When defect chalcopyrite CdGa2Te4 [I-4] is calculated with TASK, the calculated band gap is 2.21 eV.
We ran HSE06 hybrid DFT on SnCdTl2S4 [I-42m] and found that its calculated band gap is 1.44 eV.
When TbFeO3 [Pnma] is calculated with r2SCAN+U (remark: 4f levels left out), the calculated band gap is 2.68 eV.
When Zn2AgCu [Fm-3m] is calculated with r2SCAN meta-GGA, the calculated band gap is 0.00 eV.
When Sn2CdMgAs4 [I-4] is calculated with an optimally tuned hybrid with spin-orbit coupling, the calculated band gap is 0.78 eV.
We ran HSE06 hybrid DFT on MgCN2 (magnesium carbodiimide) [R-3m] and found that its calculated band gap is 5.09 eV.
We ran r2SCAN+rVV10 on MgCa3Se4 [Cmmm] and found that its calculated band gap is 2.61 eV.
When Cd2As3I [C2/c] is calculated with r2SCAN meta-GGA, the calculated band gap is 1.10 eV.
When sillenite bismuth silicon oxide is calculated with G0W0 with spin-orbit coupling, the calculated band gap is 3.54 eV. Measurements on it find a band gap of 3.25 eV (298 K).
When Sn2CoFe [P2/m] is calculated with DFT (PBEsol), the calculated band gap is 0.00 eV.
When Ag3SbSe2S2 [C2] is calculated with HSE06 hybrid DFT, the calculated band gap is 1.07 eV.
We ran HSE06 hybrid DFT on Y3BiS6 [P21/m] and found that its calculated band gap is 2.65 eV.
We ran HSE06 hybrid DFT on Sr2NiWO6 [I4/m] and found that its calculated band gap is 4.31 eV. Experimentally, Sr2NiWO6 (I4/m) has a band gap of 3.3 eV (powder, UV-vis diffuse reflectance).
When Sm2MnRhO6 [P-1] is calculated with HSE06 hybrid DFT (remark: 4f levels left out), the calculated band gap is 2.12 eV.
When Ta2Cu3Tl3S8 [C2] is calculated with DD-r2SCANH with spin-orbit coupling, the calculated band gap is 2.87 eV.
We ran HSE06 hybrid DFT on Si2BP [Pna21] and found that its calculated band gap is 1.09 eV.
When zircon-type hafnium orthosilicate is calculated with TASK, the calculated band gap is 6.83 eV. As measured, HfSiO4 (amorphous) has a band gap of 6.0 eV.
When SnZrTe4 [Cmc21] is calculated with HSE06 hybrid DFT, the calculated band gap is 0.52 eV.
We ran r2SCAN meta-GGA on TiLi11Sb5 [Cm] and found that its calculated band gap is 0.28 eV.
We ran HSE06 hybrid DFT on MnCd4Te5 [I-4] and found that its calculated band gap is 1.87 eV. When Cd0.8Mn0.2Te (alloy, F-43m) is measured, the band gap is 1.9 eV (0 K, band-edge photoluminescence).
We ran DD-RSH-CAM with spin-orbit coupling on Cu2ZrSeS2 [C2/m] and found that its calculated band gap is 1.48 eV.
When Li2TeCl6 [P-31m] is calculated with r2SCAN+rVV10, the calculated band gap is 2.80 eV.
When Ba2Sn3S8 [C2/m] is calculated with HSE06 hybrid DFT, the calculated band gap is 1.95 eV.
We ran HSE06 hybrid DFT on In4SeS3 [Pmn21] and found that its calculated band gap is 1.49 eV.